First-principles data

Task: estimate the PBEsol result for Pb₂Zn₂Se₃Te [Pm].
Answer: me* 0.22 m0

Q: What does PBE give for a two-dimensional structure of VPtS₂Se₂ (on the lattice of SnPtS2Se2)?
A: The largest on-site spin moment is 1.127 Bohr magnetons.

Task: estimate the AM05 result for rock salt germanium selenide [Fm3̄m] (-1.5% biaxial strain in the (001) plane).
Answer: volume 20.9 Å³/atom
In experiments on unstrained GeSe (Pnma), the volume is 22.57 Å³/atom (diffraction).

Q: What does PET-OMAD-S (machine-learned potential) give for B1 zirconium nitride (+2% biaxial strain in the (001) plane)?
A: The frequency of the lowest Γ-point optical mode (negative values denote imaginary frequencies) is 445.5 1/cm.

Q: What does PBE give for MnS [P63/mmc] (-2.4% uniaxial strain along [11-20])?
A: The volume is 15.8 Å³/atom.
In the lab, unstrained MnS (F-43m) shows a volume of 21.95 Å³/atom (diffraction).

Task: estimate the LDA result for Al3P2As [P3m1].
Answer: elastic stiffness coefficient c33 165.3 GPa and elastic stiffness coefficient c44 41.39 GPa

Task: estimate the PBE result for V₃Co₂NiSi₃ [P3m1] (-0.8% uniaxial strain along [1-100]).
Answer: volume 13.5 Å³/atom

Task: estimate the PBE result for CaCu5-type LaCo₅ [P6/mmm] (-0.75% biaxial strain in the (0001) plane).
Answer: net magnetization 1.14 μB per atom
Experimentally, unstrained LaCo5 (P6/mmm) has a saturation moment per atom of 1.22 μB.

Task: estimate the PBE result for Cu₂OSe [P6̄m2].
Answer: volume 13.2 Å³/atom

Q: What does PBEsol give for Be₄TeO₇ [F4̄3m] (at 6 GPa)?
A: The lattice parameter along the a axis is 7.531 Å, the volumetric mass density is 4.287 g/cm^3, the nearest-neighbor distance averaged over all atoms is 1.638 Å, the min. Te–1NN distance is 1.917 Å, the largest Te–ligand distance in the first coordination shell is 1.917 Å and the volume change is -2.894 %.
Experimentally, Be4TeO7 (F-43m) at ambient pressure has a = 7.577 Å (diffraction). Experimentally, Be4TeO7 (cubic, F-43m) at ambient pressure has a density of 4.2 g/cm³ (powder, measured density).

Task: estimate the MACE-MPA-0 (machine-learned potential) result for PbAl2HfO6 [Imm2] (-3% biaxial strain in the (010) plane).
Answer: volume 10.7 Å³/atom

Task: estimate the r2SCAN result for Ba₃Si₆N₂O₁₂ [P3̄] (+2% uniaxial strain along [1-100], other dimensions held) (remark: doubtful).
Answer: hole effective mass (harmonic mean over directions) 1.952 m0

Q: What does PBEsol give for HfVN₂ [P6̄m2] (remark: doubtful)?
A: The mean Fermi velocity ⟨vF⟩ is 3.330 10⁵ m/s.

Q: What does PET-OMat-S (machine-learned potential) give for RuCo2 [Amm2]?
A: The volume is 11.8 Å³/atom.

Q: What does rVV10 give for Re₂Mo₂SeTe₇ [Pm]?
A: The volume is 26.0 Å³/atom.

Task: estimate the PET-OMat-S (machine-learned potential) result for InAlN2 [Pm].
Answer: enthalpy of formation -0.34 eV/atom

Task: estimate the r2SCAN+D3(BJ) result for InGaN₂ [Cm] (-3% uniaxial strain along [001]).
Answer: computed smallest direct gap 0.869 eV
In the lab, In0.5Ga0.5N (alloy, wurtzite, P63mc) shows a band gap of 1.75 eV (film, 295 K, optical absorption).

Task: estimate the PBEsol result for W2MoN3 [P-6m2] (-2% uniaxial strain along [1-100]).
Answer: lattice parameter along the a axis 2.808 Å, c-axis length 8.652 Å, volumetric mass density 14.05 g/cm^3, nearest-neighbor distance averaged over all atoms 2.148 Å, min. Mo–1NN distance 2.201 Å and largest Mo–ligand distance in the first coordination shell 2.220 Å

Q: What does PBE give for In₄AlN₅ [R3m]?
A: The volumetric mass density is 6.170 g/cm^3, the nearest-neighbor distance averaged over all atoms is 2.093 Å, the lattice parameter along the a axis is 3.477 Å, the c-axis length is 42.89 Å and the mean distance between the nitrogen site and the 4 closest atoms is 2.136 Å.

Q: What does PBE give for Zn₄InGaO₇ [P6₃/mmc] (-1.2% biaxial strain in the (0001) plane)?
A: The lattice parameter along the a axis is 3.285 Å, the c-axis length is 33.63 Å, the volumetric mass density is 5.897 g/cm^3, the nearest-neighbor distance averaged over all atoms is 1.994 Å, the min. O–1NN distance is 1.897 Å and the largest O–ligand distance in the first coordination shell is 2.202 Å.
Experimentally, unstrained Zn4InGaO7 ((1,4)-type, P63/mmc) has a = 3.284, c = 32.89 Å.

Task: estimate the PBE result for Ag3Cu3Sn2 [Amm2] (-2% biaxial strain in the (010) plane).
Answer: lattice parameter along the a axis 4.438 Å, lattice parameter b 6.074 Å, c-axis length 10.12 Å, volumetric mass density 9.150 g/cm^3, nearest-neighbor distance averaged over all atoms 2.743 Å and min. Cu–1NN distance 2.660 Å

Task: estimate the LDA result for HfZr3Se8 [R-3m].
Answer: computed E_gap 0.00 eV

Task: estimate the r2SCAN+rVV10 result for Ge3Bi2Te6 [R3m].
Answer: computed E_gap 0.00 eV
In experiments on Ge3Bi2Te6 (R-3m), the band gap is 0.24 eV (0 K, intrinsic conductivity against temperature).

Task: estimate the mBJ result for laffittite (AgHgAsS₃) (+1% biaxial strain in the (001) plane).
Answer: hole effective mass (harmonic mean over directions) 1.398 m0